With LDA, we obtain for TaCoW₂ (F4̄3m, #216) (biaxial ε∥ = +3%, (001) plane) (remark: not the ground state) a calculated VBM–CBM gap of 0.0 eV.

With HSEsol, we obtain for CrSi₂ (chromium disilicide) (P6₄22, #181) (+2.4% [0001] uniaxial strain) a calculated VBM–CBM gap of 1.4 eV. As measured, unstrained CrSi2 (C40 hexagonal, P6222) has a band gap of 0.35 eV (indirect).

With LDA, we obtain for Mn₂Co₄HgGe (R3̄m, #166) a calculated VBM–CBM gap of 0.0 eV.

Calculations on La₄CuAlO₈ (C2/m, #12) with PBEsol yield a calculated VBM–CBM gap of 0.2 eV.

With PBE0@PBE, we obtain for In₄AsP₃ (P4̄3m, #215) a calculated VBM–CBM gap of 1.4 eV.

Calculations on WMoSe₄ (P6̄m2, #187) (biaxial ε∥ = +0.8%, (0001) plane) with rev-vdW-DF2 yield a calculated VBM–CBM gap of 0.8 eV. In the lab, Mo0.5W0.5Se2 (monolayer, P63/mmc) shows an optical gap of 1.63 eV (monolayer, 12 K, photoluminescence).

Calculations on SnSiO₄ (P2₁, #4) (+3.6% [100] uniaxial strain) with PBEsol yield a calculated VBM–CBM gap of 2.4 eV.

With PBE, we obtain for InAl₂P₃ (P3m1, #156) (biaxial ε∥ = -3.6%, (0001) plane) a calculated VBM–CBM gap of 0.8 eV.

Calculations on GaAlO₃ (Cm, #8) (biaxial ε∥ = +3%, (100) plane) with r2SCAN yield a calculated VBM–CBM gap of 3.7 eV. In experiments on GaAlO3 (alloy, R-3c), the band gap is 6.45 eV (film, XPS energy-loss onset).

Calculations on Nb₂AsP (Cm, #8) with HSE06 yield a calculated VBM–CBM gap of 0.0 eV.

Calculations on Ga3NO3 (P63/m) (-0.5% biaxial strain in the (0001) plane) with HSE06@PBE yield a calculated VBM–CBM gap of 1.5 eV.

With PBEsol, we obtain for YAgSTe (Pmm2) a calculated VBM–CBM gap of 0.2 eV.

Calculations on FeB-type titanium monoboride (biaxial ε∥ = +0.8%, (001) plane) with PBEsol yield a calculated VBM–CBM gap of 0.0 eV. Experimentally, unstrained TiB (Pnma) has a band gap of 0 eV (a metal, no gap).

Calculations on Ga₂SeS (P6̄m2, #187) (0% unlike-species pairs, P6̄m2 ordering) with HSE06@PBE yield a calculated VBM–CBM gap of 1.9 eV.

Calculations on In₄Se₃ (tetraindium triselenide) (Pnnm, #58) (biaxial ε∥ = +3.6%, (001) plane) with PBE (remark: doubtful: the gap is so narrow that the bands may be crossed or inverted) yield a calculated VBM–CBM gap of 0.1 eV. As measured, unstrained In4Se3 (Pnnm) has a band gap of 0.65 eV (approximate).

Calculations on zinc blende SiGe (F4̄3m, #216) (biaxial ε∥ = +0.8%, (001) plane) with HSE06@PBE yield a calculated VBM–CBM gap of 0.9 eV. In the lab, Si0.5Ge0.5 (alloy, amorphous) shows an optical gap of 1.43 eV (film, hydrogenated a-Si,Ge:H, about 50 at.% Ge, magnetron sputtered, Tauc plot).

Calculations on GaAlNAs (P3m1, #156) (keeping the GaAlNP lattice) with PBEsol+D3(BJ) yield a calculated VBM–CBM gap of 0.0 eV.

Calculations on Zn₂SiGeN₄ (Pc, #7) (biaxial ε∥ = -2%, (001) plane) with HSE06@PBE yield a calculated VBM–CBM gap of 4.4 eV.

Calculations on VO (vanadium monoxide) (Cmcm, #63) with HSE06 yield a calculated VBM–CBM gap of 0.0 eV.

Calculations on CdO (P42/mnm) with HSE06@PBE yield a calculated VBM–CBM gap of 1.0 eV. As measured, CdO (Fm-3m) has a band gap of 0.8 eV.

With rev-vdW-DF2, we obtain for WMo₂Se₆ (P3m1, #156) (keeping the WMo₂S₆ lattice) a calculated VBM–CBM gap of 0.6 eV.

With MS2, we obtain for Mo₂SSe₂Te (P3m1, #156) a calculated VBM–CBM gap of 0.6 eV.

Calculations on V₃CrO₈ (Cmmm, #65) (biaxial ε∥ = +1%, (001) plane) with revPBE yield a calculated VBM–CBM gap of 0.0 eV.

Calculations on a sheet of BiSbS3 with HSE06@PBE yield a calculated VBM–CBM gap of 1.3 eV.

Calculations on Sr₂Pb₂O₃S (Fmm2, #42) (biaxial ε∥ = +0.8%, (001) plane) with HSE06@PBE yield a calculated VBM–CBM gap of 1.2 eV.

Calculations on InCrO₃ (R3c, #161) with WC yield a calculated VBM–CBM gap of 0.7 eV.

Calculations on KCrAs2O7 (C2) (-4.5% biaxial strain in the (001) plane) with revTPSS (remark: doubtful: the cells may differ in a second way, such as a distortion that only some of them made, so their differences needn't come from the stated change) yield a calculated VBM–CBM gap of 1.8 eV.

Calculations on Ga₃As₂Sb (Cm, #8) (keeping the In₃As₂Sb lattice) with PBEsol+D3(BJ) yield a calculated VBM–CBM gap of 0.0 eV.

Calculations on Sb6TeSe5 (P3m1) with B3LYP (remark: doubtful: the step to a band edge, which was taken from another method's bands, may not hold here) yield a calculated VBM–CBM gap of 0.7 eV.

Calculations on MoCo₂B₄ (Immm, #71) (biaxial ε∥ = -3%, (010) plane) with AM05 yield a calculated VBM–CBM gap of 0.0 eV.

With GW (G0W0 from PBE), we obtain for Ca2AsCl (P3m1) (-1.5% biaxial strain in the (0001) plane) a calculated VBM–CBM gap of 2.4 eV.

With PBE+D3(BJ), we obtain for Zn₃HgSe₄ (Pm, #6) a calculated VBM–CBM gap of 0.5 eV.